compound & space group & method & formation energy [eV/atom] & observed \\
\hline
Cs2BaS2 & R-3m, no. 166 & r2SCAN+rVV10 & -1.62 & - \\
RbPaSe3 & Pm-3m, no. 221 & PBEsol & -1.33 & - \\
LiBaI3 & P21/m, no. 11 & r2SCAN & -1.78 & - \\
CaY2S4 & Pnma, no. 62 & r2SCANh & -2.47 & - \\
Li2Fe2Sb3O12 & P2, no. 3 & r2SCAN & -1.65 & - \\
LiCoO2 & P-1, no. 2 & r2SCAN & -1.66 & LiCoO2 (R-3m): formation enthalpy -678.1 kJ/mol (powder, 298 K, high-temperature oxide melt drop solution calorimetry) \\
OsNF2 & Cc, no. 9 & r2SCAN & -1.08 & - \\
Si2O3F2 & I213 & PBE & -2.92 & - \\
Mn3Se2S & P-62m, no. 189 & r2SCAN+rVV10 & -0.98 & - \\
MgAl2O4 spinel & Fd-3m, no. 227 & HSE06 & -3.10 & formation enthalpy -2300.3 kJ/mol (spinel, 298 K, internally consistent dataset, optimised value) \\
CoZrN & P4/nmm & r2SCAN & -1.23 & - \\
Sr3Cr2O8 & R-3m, no. 166 & PBE & -2.50 & - \\
Hg2MnTe3 & P3m1, no. 156 & r2SCAN+rVV10 & -0.28 & - \\
CsLuZn3Te5 & R3m, no. 160 & r2SCAN & -0.95 & - \\
AcCdInO4 & P4/nmm, no. 129 & r2SCAN & -2.09 & - \\
BeB2 & P63/mmc, no. 194 & r2SCAN+rVV10 & 0.14 & BeB2 (phase not stated): formation enthalpy -15.5 kcal/mol (298 K) \\